DFT results

Within HISS, Ga4Zr3HfSb4 (I4mm) is found to have a D(E) averaged from about 0.4 eV below to about 0.4 eV above E_F of 0.502 states/eV per atom.
Pd2KP2 (I4/mmm) was studied in hybrid DFT (HSE06) (remark: without LO-TO splitting), where its top zone-centre optical mode equals 291 cm^-1.
AuSiAs (R3m) (-3% uniaxial deformation along [11-20]) was studied in hybrid DFT (HSE06), where its calculated minimum direct energy gap equals 1.815 eV.
Within DFT (PBEsol), NaCuSe (P63/mmc) is found to have an average volume per atom of 19.8 Å^3/atom. Measurements on NaCuSe (P4/nmm) find a volume of 19.11 Å³/atom (diffraction).
Mg4CuGa (I422) was studied in DFT (PBEsol), where its c-axis resistivity–mean free path product equals 11.01 10⁻¹⁶ Ω m².
Within SevenNet-l3i5 (machine-learned potential), IrNi5 (Cmmm) (-0.75% biaxial strain in the (010) plane) (remark: without LO-TO splitting) is found to have a top zone-centre optical mode of 279 cm^-1.
Within SevenNet-0 (machine-learned potential), Ga5P2As3 (C2) (remark: without LO-TO splitting) is found to have a top zone-centre optical mode of 326 cm^-1.
V4Ge3Sn (R3m) was studied in DFT (PBEsol), where its formation energy per atom equals 0.07 eV per atom.
Within SevenNet-l3i5 (machine-learned potential), ZnCdS2 (Pmn2_1) (cell parameters taken from HgZnS2) is found to have a lowest optical phonon frequency at Γ (imaginary shown as negative) of 48.77 cm^-1.
Te2O2I7F (P1) was studied in rVV10, where its average volume per atom equals 36.6 Å^3/atom.
Within hybrid DFT (HSE06), ZrHf2S6 (Cm) is found to have a calculated band-gap energy of 1.80 eV.
Within DFT (r2SCAN), Ga3RuMg3Ge2 (P-62m) is found to have a crystal density of 5.667 g/cm^3, a mean nearest-neighbour distance of 2.653 Å, a lattice constant a of 7.264 Å, a unit-cell edge length c of 3.389 Å and a mean bond length between the Ru site and its 9 nearest neighbours of 2.611 Å.
Within DFT (r2SCAN), Ga5InP3Sb3 (P3m1) (-2% (11-20) biaxial strain) (remark: without LO-TO splitting) is found to have a top zone-centre optical mode of 370 cm^-1.
Within PET-OMat-S (machine-learned potential), FeMn3B2 (Fmm2) is found to have a formation energy per atom of -0.38 eV per atom.
Within DFT (r2SCAN), CsCl-type GaCo (+2% uniaxial deformation along [001]) is found to have a crystal density of 9.259 g/cm^3, a mean nearest-neighbour distance of 2.466 Å, a smallest first-neighbour distance of gallium of 2.466 Å, a longest Ga–X distance (X = first-shell neighbor) of 2.466 Å and a ⟨ε_⊥⟩ of -0.835 %.
TeSeO6 (R-3) (-1.2% uniaxial deformation along [0001]) was studied in DFT (r2SCAN), where its average volume per atom equals 10.4 Å^3/atom.
Within PET-OMat-S (machine-learned potential), Au2TiHf (P4mm) (under 5 GPa) (remark: without LO-TO splitting) is found to have a top zone-centre optical mode of 255 cm^-1.
LaYCo2Ge2Si4 (Amm2) was studied in GAM, where its D(E) averaged from about 0.2 eV below to about 0.2 eV above E_F equals 0.348 states/eV per atom.
Within MS-B86bl, Ru4PdSi5 (P4/mmm) (remark: doubtful: it includes the strain energy of another functional's geometry) is found to have a formation energy per atom of -0.58 eV per atom.
Within mBEEF, Pb2SrBaO6 (Imm2) (remark: doubtful) is found to have an orientationally averaged effective hole mass (harmonic average) of 0.848 m₀.
BiScS3 (R3c) was studied in PET-OMAD-S (machine-learned potential), where its Voigt–Reuss–Hill shear modulus equals 24.92 GPa, its Young's modulus (Voigt–Reuss–Hill average) equals 66.21 GPa, its elastic stiffness coefficient c11 equals 98.16 GPa, its elastic stiffness coefficient c12 equals 54.29 GPa, its elastic stiffness coefficient c13 equals 48.76 GPa and its elastic stiffness coefficient c33 equals 82.82 GPa.
In3KBr4 (Cmmm) was studied in DFT (r2SCAN), where its average volume per atom equals 36.4 Å^3/atom.
Within PET-OMAD-S (machine-learned potential), Pb3P4 (P-43m) is found to have a bulk modulus of 20 GPa.
SnScTe (P4/nmm) (under 1 GPa) was studied in DFT-LDA, where its lowest optical phonon frequency at Γ (imaginary shown as negative) equals 41.54 cm^-1.
linzhiite (iron disilicide) was studied in r2SCAN+SOC, where its D(E) averaged from about 0.4 eV below to about 0.4 eV above E_F equals 0.382 states/eV per atom.
HgLiFrTeSe (C222_1) was studied in vdW-DF-cx (remark: doubtful: it includes the strain energy of another functional's geometry), where its FrLiHgSe2–FrLiHgTe2 mixing energy (I-4m2 endmembers as reference) equals 9.195 meV per atom.
Within v2-sregTM, Ca4GeS5 (I4) is found to have a calculated minimum direct energy gap of 2.550 eV.
Ta3LiO8 (Cm) was studied in DFT (PBEsol), where its ε_s equals 21.0.
Within DFT (PBEsol), Al2In4PSb5 (P3m1) is found to have a Voigt–Reuss–Hill shear modulus of 22.42 GPa, a Young's modulus (Voigt–Reuss–Hill average) of 58.18 GPa, an elastic stiffness coefficient c11 of 78.27 GPa, an elastic stiffness coefficient c12 of 35.44 GPa, an elastic stiffness coefficient c13 of 26.43 GPa and an elastic stiffness coefficient c33 of 98.35 GPa.
In3Sc6PN2 (C2/m) was studied in hybrid DFT (HSE06), where its average volume per atom equals 18.6 Å^3/atom.
Ga2AuAgZr8 (P422) was studied in WC (remark: doubtful: it includes the strain energy of another functional's geometry), where its Zr4AgGa–Zr4AuGa mixing energy (I422 endmembers as reference) equals 1.136 meV per atom.
Within DFT (PBEsol), CdSiN2 (I-42d) (under 2 GPa) is found to have a calculated band-gap energy of 1.86 eV.